r²SCAN predicts that a (10-11)-oriented surface of magnesium zirconate (MgZrO3) (R-3) (8.8 Å film) has a computed minimum direct energy gap of 4.480 eV. r2SCAN+D3(BJ)-ATM gives the neutral oxygen interstitial (O_{i}) in MgZr3N (Pmmm) (30-atom cell) a density of states N(E) averaged over approximately EF ± 0.4 eV of 0.566 states/eV per atom. HSE predicts that the (110) surface of Cs2Al2P2S (C2/m) (11.2 Å film) has a computed band gap Eg of 2.69 eV. GGA-PBEsol gives a sulfur substitutional on oxygen (S_{O}) (3-fold site) in Rb2H2SeO2Cl4 (Cmc2_1) (1 in 8) a ΔE_sub of 1.99 eV. PET-OMAD-S (machine-learned potential) predicts that PdCu4 (I4/m) has an incompressibility of 159 GPa. HISS gives Ni2Cu3Al5 (Cm) a density of states N(E) averaged over approximately EF ± 0.4 eV of 0.210 states/eV per atom. DFT-LDA predicts that a (001)-oriented surface of hafnium dodecaboride (HfB12) (Fm-3m) (7.3 Å film) has a density of states N(E) averaged over approximately EF ± 0.2 eV of 0.207 states/eV per atom. r²SCAN gives a (11-20)-oriented surface of zinc cyanamide (ZnCN2) (R-3m) (9.7 Å film) a computed band gap Eg of 2.35 eV. In the lab, bulk ZnCN2 (I-42d) shows a band gap of 4.32 eV (indirect gap). r2SCAN+SOC gives a (10-10)-oriented surface of MgLaCu2 (P6_3/mmc) (7.9 Å film) a computed band gap Eg of 0.00 eV. r²SCAN predicts that Zr4RuRh3 (Amm2) has an atomic volume of 17.9 Å³/atom. BEEF-vdW gives a zinc substitutional on gallium (Zn_{Ga}) in perovskite YGaO3 (Pnma) (1 in 8) a total magnetization of the cell of 1 μ_B and a highest spin magnetic moment among all atomic sites of 0.153 μ_B. r2SCAN+rVV10 gives the neutral lithium interstitial (Li_{i}) in TaW2MoSe8 (P-6m2) (36-atom cell) a density of states N(E) averaged over approximately EF ± 0.4 eV of 0.354 states/eV per atom. WC gives a neutral Pt interstitial in La3Pt4Ge4 (Immm) (33-atom cell) a density of states N(E) averaged over approximately EF ± 0.4 eV of 0.581 states/eV per atom. GGA-PBEsol predicts that a neutral rubidium vacancy (V_{Rb}) in CsRbCdHgSb2 (P3m1) (24-atom cell, from the pure elements) has a defect formation energy of 2.19 eV. r²SCAN predicts that bismuth tungstate (Bi2WO6) (Aea2) has an atomic volume of 14.0 Å³/atom. Experimentally, Bi2WO6 (Pca21) has a volume of 13.55 Å³/atom (diffraction). HSE predicts that a (010)-oriented surface of Cd2Zn3Se2Te3 (Cm) (6.4 Å film) has a conduction band minimum below the vacuum level of 3.44 eV. EAM (force field) gives Ti5Co4Cu (P4/mmm) an incompressibility of 125 GPa. GGA-PBEsol gives a neutral indium vacancy (V_{In}) in Y6PdIn2 (P-62m) (27-atom cell, from the pure elements) a defect formation energy of 2.22 eV. HSE gives a (11-20)-oriented surface of Y2Ni2Se (R-3m) (7.8 Å film) a density of states N(E) averaged over approximately EF ± 0.2 eV of 0.372 states/eV per atom, an electron spin polarization in an energy window around EF of 20.36 % and a highest spin magnetic moment among all atomic sites of 0.747 μ_B. GGA-PBEsol predicts that a (100)-oriented surface of Sr2Pt4Si3 (I-4m2) (8.3 Å film) has a WF of 3.84 eV. HSE gives the (001) surface of TaNb2O6 (P42/mnm) (13.1 Å film) (remark: doubtful: it includes the strain energy of another functional's geometry) a surface energy per unit area of 1.20 J/m2. r²SCAN predicts that a neutral Ga vacancy (site 2 of 3) in La2PtZn3Ga4 (P-4m2) (40-atom cell, from the pure elements) has a defect formation energy of 1.52 eV. r²SCAN predicts that a copper substitutional on germanium (Cu_{Ge}) in MgLa2GeO6 (R-3) (1 in 4) has an a of 5.527 Å, a lattice parameter c of 13.31 Å, a ⟨d⟩ from the doped site to its 6 NNs of 1.921 Å and a volume change per atom of 0.012 %. GGA-PBEsol predicts that a gallium substitutional on antimony (Ga_{Sb}) in Hf2GeSb (R3m) (1 in 13) has a density of states N(E) averaged over approximately EF ± 0.4 eV of 0.551 states/eV per atom.